Calculated properties

## rhombohedral Na4BaO3 (space group R-3m)
DFT-r2SCAN results
calculated VBM–CBM gap: 3.04 eV

## TlTcO4 (space group I41/a)
DFT-r2SCAN results
average volume per atom: 17.9 Å³/atom

## hexagonal HfZr2 (space group P-6m2), (11-22) facet
DFT-r2SCAN results
WF: 3.69 eV

## orthorhombic Cs2Pt4CdZn (space group Pmma)
DFT-PBE results
heat of formation: -0.25 eV/atom

## tetragonal Pt2RhGa (space group P4/nmm)
DFT-PBE results
average volume per atom: 14.9 Å³/atom

## Si–O–Si(O)(O) dimer capped with H2N (left) and CH3 (right) at +0.5% applied strain
VASP (PBE, half hole) results
O 1s BE shift: -0.36 eV
Si 2p CLS (right atom): 3.41 eV

## orthorhombic LuYNi (space group Pnma)
DFT-r2SCAN results
average volume per atom: 22.4 Å³/atom

## Cu/Ru(0001) at 230 °C and 3 Pa
RPBE results
remark: counted from water less hydrogen
energy of O(ads): 0.75 eV

## monoclinic La3SbS3 (space group Cc)
DFT-r2SCAN results
net magnetic moment μ: 0.00 μB per atom

## orthorhombic Tl3SeBr (space group Pnma), (001) facet
r2SCAN+rVV10 results
VBM depth below vacuum (semi-local functional): 4.15 eV
electron affinity Eea calculated with a semilocal XC functional: 3.19 eV

## cubic Ba2Pt (space group Fm-3m)
DFT-PBE results
average volume per atom: 38.2 Å³/atom

## Ti4Re2Hg (space group P4/nmm)
r2SCAN+rVV10 results
net magnetic moment μ: 0.29 μB per atom

## ScNiSn (space group Pnma)
DFT-r2SCAN results
net magnetic moment μ: 0.00 μB per atom

## GaAs–AlAs alloy (40% AlAs) doped with Zn to 10^18 cm⁻³ and grown at 650 °C at anion share 0.3
Our DFT code (r2SCAN) results
base-10 logarithm of the hole concentration per cm³: 17.84
supersaturation of the dopant: -0.577 eV

## Si: the Si(001) surface with 2 B, 1 P and 2 H added, and 2 Si removed, structure ce6961
Our DFT code (PBEsol) results
energy referenced to the starting point: -3.40 eV

## calcite-type AlBO3
r2SCAN+rVV10 results
average volume per atom: 7.9 Å³/atom
measured: volume 7.91 Å³/atom (diffraction)

## RhIr2Pt2 (space group I4/mmm)
DFT-r2SCAN results
average volume per atom: 14.6 Å³/atom

## CuZnTe2 (space group I-42d)
DFT-PBE results
ρ_calc: 5.80 g/cm³
decomposition energy (negative if stable): 50 meV/atom
cohesive energy: 2.58 eV/atom
electronic DOS g(EF): 0.69 per eV per atom

## Pt/Rh/Pt(111)
RPBE with the computational hydrogen electrode results
η_ORR: 0.529 V
overpotential for the hydrogen evolution reaction: 0.05 V

## orthorhombic TiP2 (space group Pnma)
DFT-r2SCAN results
net magnetic moment μ: 0.00 μB per atom

## monoclinic La2IrGe2 (space group C2/m)
r2SCAN+rVV10 results
average volume per atom: 23.4 Å³/atom

## tetragonal CdBeSiSe4 (space group I-4)
DFT-r2SCAN results
net magnetic moment μ: 0.00 μB per atom

## SnO containing 10^17 Tl atoms/cm³, grown at 300 °C and anion richness 1 (0 = anion-poor, 1 = anion-rich)
VASP (PBEsol with hybrid band edges) results
base-10 logarithm of the hole concentration per cm³: 17.00
acceptor depth: 0.0606 eV
supersaturation of the dopant: -0.184 eV

## hexagonal YBr2F (space group P63/mmc)
r2SCAN+rVV10 results
average volume per atom: 23.7 Å³/atom